Computed values

* Ga2GeSe [I-42d]: DFT-r2SCAN formation energy per atom -0.35 eV per atom
* L12 Pd3Au [Pm-3m]: DFT-r2SCAN formation energy per atom -0.06 eV per atom
* Al2Pt3Si4 [P-3m1], (0001) surface: RPBE E_ads(H) from RPBE 0.22 eV, RPBE adsorption energy of CO -0.01 eV, DFT-RPBE adsorption energy of atomic hydrogen minus that of CO 0.23 eV
* AlCr4B4 [Immm]: DFT-r2SCAN B_0 243 GPa
* K3NaS2O8 [P-3m1]: DFT-r2SCAN average volume per atom 14.4 A^3/atom [measured: volume = 14.59 Å³/atom (diffraction)]
* AuTlS2 [Pmmm]: DFT-HSE06 computed E_g^dir 1.13 eV, density 7.30 g/cm³
* PuO2(SO4) [C2/m]: r2SCAN+rVV10 formation energy per atom -2.12 eV per atom
* Ca2PN3 [Cmc21]: DFT-r2SCAN formation energy per atom -1.23 eV per atom
* Ni5TiTe2 [I4/mmm]: DFT-r2SCAN density 7.45 g/cm³, E_hull (compound itself excluded from the hull) -6 meV atom⁻¹, crystal binding energy relative to isolated atoms 4.39 eV per atom, total density of states (TDOS) at E_F 0.37 per eV per atom
* NbNaRb2O4 [Pmmn]: DFT-HSE06 computed band gap E_g 5.14 eV
* Ba7Sr6HgO28 [P1]: DD-r2SCANH with spin-orbit coupling excess of the smallest direct bandgap over the fundamental bandgap at the DD-r2SCANH level 0.01 eV
* Hf2CN [I41/amd], (001) surface: DFT-r2SCAN surface energy 1.80 J m-2
* ZnPr2O4 [P4_2/ncm]: HSEsol formation energy per atom -2.86 eV per atom
* In2Zr2Na2N [P-3m1]: r2SCAN+rVV10 average volume per atom 21.8 A^3/atom
* TlIr2As2 [I4/mmm]: DFT-r2SCAN net magnetic moment μ 0.00 μ_B/atom
* Na2SrGeSb2(PO4)6 [C2/c]: DFT-PBEsol average volume per atom 12.9 A^3/atom